Computed values

We ran DFT (PBEsol) on monoclinic Cs₄LiAgV₂O₈ (Cm, No. 8) (-3% uniaxial strain along [100]) and found that its lattice constant a is 12.00 Å, its lattice constant b is 6.047 Å, its lattice constant c is 8.438 Å, its density is 4.754 g/cm³, its mean distance to the nearest neighbour is 2.083 Å and its shortest distance from Li to its first shell of neighbours is 1.932 Å.
We ran MEAM (force field) on Mn2FeNi3 (Pmmm) (remark: doubtful: it relaxed to a cell whose proportions differ from the given one's by over 8%) and found that its bulk modulus is 168 GPa.
When trigonal CdHgSTe (P3m1, No. 156) (+1.6% biaxial strain in the (0001) plane, other dimensions held) is calculated with Stillinger-Weber (force field), the energy relative to the unstrained cell is 5.486 meV/atom and the mean in-plane stress, positive in tension is 1.858 GPa.
When rhombohedral InAsNi₂O₆ (R3, No. 146) is calculated with DFT (PBE), the electron effective mass is 0.30 electron masses.
We ran DFT (PBEsol) on rhombohedral LaYAl₂S₆ (R32, No. 155) (+2.4% biaxial strain in the (0001) plane) and found that its energy relative to the unstrained cell is 11.61 meV/atom and its mean in-plane stress, positive in tension is 3.945 GPa.
We ran SevenNet-l3i5 (machine-learned potential) on In2Ga3Sb5 (R3m) and found that its shear modulus (Hill average) is 14.97 GPa, its Young's modulus (Hill average) is 38.32 GPa, its elastic constant C11 is 52.29 GPa, its elastic constant C12 is 19.90 GPa, its elastic constant C13 is 16.17 GPa and its elastic constant C33 is 52.60 GPa.
We ran B3LYP on trigonal Sb₆TeSe₅ (P3m1, No. 156) (remark: doubtful: the step to a band edge, which was taken from another method's bands, may not hold here) and found that its computed smallest direct gap is 0.814 eV.
When trigonal WMoSSe₃ (P3m1, No. 156) (+4.5% shear strain between [1-100] and [11-20]) is calculated with GFN1-xTB (tight binding) (remark: doubtful), the electron effective mass is 0.93 electron masses.
When wurtzite GaSb (P63mc) (at 0.5 GPa) is calculated with DFT (PBE) (remark: doubtful), the elastic constant C44 is 22.64 GPa, the Poisson's ratio (Hill average) is 0.269, the longitudinal speed of sound in a polycrystal is 3.913 km/s, the transverse speed of sound in a polycrystal is 2.201 km/s and the elastic Debye temperature is 235.5 K. Measurements on GaSb (F-43m) at ambient pressure find a Poisson's ratio of 0.248 (isotropic average of measured elastic constants), a longitudinal speed of sound of 4.3 km/s, a transverse speed of sound of 2.52 km/s and a Debye temperature of 266 K.
When Be2LiZnAl2 (Pm) is calculated with DFT (PBE), the density is 2.695 g/cm³, the mean distance to the nearest neighbour is 2.334 Å, the lattice constant a is 6.487 Å, the lattice constant b is 4.770 Å, the lattice constant c is 6.589 Å and the β of the conventional cell is 119.3 °.
When 1T-iridium ditelluride is calculated with SevenNet-0 (machine-learned potential), the volume is 25.1 Å³ per atom. Experiment gives IrTe2 (C2) a volume of 23.77 Å³/atom (100 K, diffraction).
When CsCdI2Br (Pmm2) is calculated with r2SCAN meta-GGA, the computed band gap is 1.72 eV.
We ran DFT (PBEsol) on cubic Pd₃Fe (Pm3̄m, No. 221) (on the lattice of Co3Fe) and found that its magnetic moment is 0.92 μB per atom. In the lab, unstrained Pd3Fe (Cu3Au type (L1_2), Pm-3m) shows a saturation moment per atom of 0.975 μB.
When a two-dimensional crystal of tantalum disulphide (TaS₂) (-1% biaxial strain in its plane) is calculated with SevenNet-0 (machine-learned potential), the lowest optical phonon at the zone centre (negative if imaginary) is 131.4 cm⁻¹.
When orthorhombic Si₃C₂ (Imm2, No. 44) (at 15 GPa) is calculated with DFT (PBE), the volume is 11.0 Å³ per atom.
We ran DFT (PBEsol) on rhombohedral BaAl₂ZrO₆ (R32, No. 155) (at 4.5 GPa) and found that its computed band gap is 3.10 eV.